Calculated properties

TaMg<sub>14</sub>Ca (P-6m2)
functional: PET-OMAD-S (machine-learned potential)
ΔH<sub>f</sub>: 0.1 eV/atom

GaSc<sub>4</sub>YN<sub>6</sub> (C2)
functional: PBE
volumetric mass density: 4.939 g/cm3
mean nearest-neighbour (NN) spacing: 2.227 Å
cell parameter a: 5.581 Å
b: 9.656 Å
c-axis lattice parameter: 5.591 Å
lattice angle β of the conventional cell: 109.5 degrees

PbNiCu<sub>2</sub>S<sub>4</sub> (I-4)
functional: SevenNet-0 (machine-learned potential)
remark: without LO-TO splitting
maximum zone-center phonon frequency (no LO-TO splitting): 288 cm-1

15R-ZnS
functional: LDA
ΔH<sub>f</sub>: -0.9 eV/atom
observed: ZnS (F-43m): formation enthalpy -206 kJ/mol (298 K, thermochemical tables)

ZrSi<sub>3</sub>C<sub>2</sub>Ge<sub>2</sub> (P3m1)
functional: WC
remark: doubtful: it includes the strain energy of another functional's geometry
ΔH<sub>f</sub>: 0.1 eV/atom

HfMnCu<sub>2</sub>S<sub>4</sub> (I-42m)
functional: MACE-MPA-0 (machine-learned potential)
remark: not the ground state
elastic stiffness coefficient c<sub>44</sub>: 21.67 GPa
ν<sub>VRH</sub>: 0.382
longitudinal sound velocity v<sub>l</sub> (polycrystalline): 4.378 km s⁻¹
v<sub>t</sub> (polycrystal): 1.915 km s⁻¹
Debye temperature from elastic constants: 234.8 K

Mg4Zn3O7 (R-3m)
functional: PBEsol
harmonic mean of the directional hole effective masses: 1.111 m_e

Fe2Co5Ni (P4/mmm)
functional: PET-OMat-S (machine-learned potential)
bulk modulus: 165 GPa